antifluorite lithium selenide, -2% strain applied along the [111] axis / PET-MAD-S 1.6 (machine-learned potential) / atomic volume 17.6 Å³ per atom; vs measured: unstrained Li2Se (Fm-3m): volume = 18.05 Å³/atom (diffraction)
scandium monosulfide (space group P63/mmc) / PBEsol / atomic volume 17.4 Å³ per atom; vs measured: ScS (Fm-3m): volume = 17.23 Å³/atom (diffraction)